Computed values

At the MACE-MPA-0 (machine-learned potential) level, rhombohedral yttrium orthoaluminate (YAlO3) (space group R-3c, #167) shows a volume per atom of 10.4 A^3/atom. In experiments on YAlO3 (P63/mmc), the volume is 12.34 Å³/atom (diffraction).
According to DFT-LDA, tetragonal Cu1 Ga1 N2 Rb1 (space group P-4m2, #115) (uniaxially strained by +2% along [001]) (remark: doubtful) has a mean ε_trans of -0.575 %.
At the DFT-LDA level, cubic Nb3 Sb1 (space group Pm-3n, #223) ((001) plane strained biaxially by -2.4%) shows a lowest zone-centre optic mode frequency (negative when imaginary) of 114.5 1/cm.
According to PET-OMat-S (machine-learned potential), orthorhombic Co1 Fe2 Pt1 (space group Pmm2, #25) has a formation energy per atom of -0.10 eV atom⁻¹.